AgTi2 in No. 139, substitutional Au on the Ag site, substitution level 1/9 by GGA-PBE -> DOS within ~0.4 eV of EF 0.763 states/eV per atom
Ta2HfGe2Si4, film with its surfaces parallel to the (001) planes, thickness: approx. 13 Å, indexing: ordered cell by GGA-PBEsol -> DOS within ~0.2 eV of EF 0.492 states/eV per atom
B1 lithium chloride, substitutional Pt on the Li site, substitution level 1/16 by DFT-LDA (remark: doubtful: it includes the strain energy of another functional's geometry) -> ΔE_sub 5.8 eV
tungsten sulfoselenide (WSeS) in No. 187, neutral Se antisite on the W site (next to 3 S and 3 Se), 36-atom supercell by DFT-LDA -> theoretical energy of the lowest unoccupied state relative to the highest occupied state 0.000 eV
GeCSi6 in No. 8 by MACE-MPA-0 (machine-learned potential) -> mean atomic volume 18 Å³/atom
Al2GaNi2 in No. 156 by SevenNet-0 (machine-learned potential) -> formation energy per atom -0.6 eV/atom
NbTaHf2Se8, freestanding sheet by GGA-PBE -> average nearest-neighbor distance 2.631 Å, thickness t measured between outermost atomic centres 3.263 Å, unit-cell parameter a 7.240 Å, length of lattice vector b 12.60 Å, mean interatomic distance between tantalum and its 6 nearest neighbouring atoms 2.621 Å, mean interatomic distance between niobium and its 6 nearest neighbouring atoms 2.635 Å
Ge2SSe in P21/m, sheet, 4 layers by r²SCAN -> theoretical lowest direct bandgap 1.412 eV [measured: bulk Ge2SSe (alloy, Pnma): smallest direct gap = 1.38 eV (polarised absorption and photoreflectance)]
rock salt lutetium bismuthide in No. 225, (001) facet, film thickness 9.3 Å by DFT-LDA (remark: doubtful: it includes the strain energy of another functional's geometry) -> surface formation energy 0.7 J m⁻²
HfTa2C3 in Cmcm, (001) surface, 9.0 Å film by GGA-PBEsol -> surface formation energy 1.7 J m⁻²
zinc blende gallium bismuthide, (110) facet, film thickness 9.0 Å by GGA-PBEsol -> electron affinity 4.0 eV
MgZn4S5 in R3m, (11-20) surface, 5.8 Å film by LDA+U -> ionization energy 6.5 eV
wurtzite indium nitride, (10-10) facet, film thickness 6.2 Å by HSE -> electron affinity 4.4 eV [measured: InN (P63mc): electron affinity = 5.8 eV (approximate value)]
chalcopyrite silver aluminum sulfide in No. 122, (110) facet, film thickness 8.0 Å by PBEsol+D3(BJ) -> ionization energy 6.0 eV
SnHfS4 in No. 74, (110) facet, film thickness 5.1 Å by GGA-PBEsol -> electron affinity 4.9 eV
Al3Ru2 in No. 139 by GGA-PBEsol -> DOS within ~0.4 eV of EF 0.320 states/eV per atom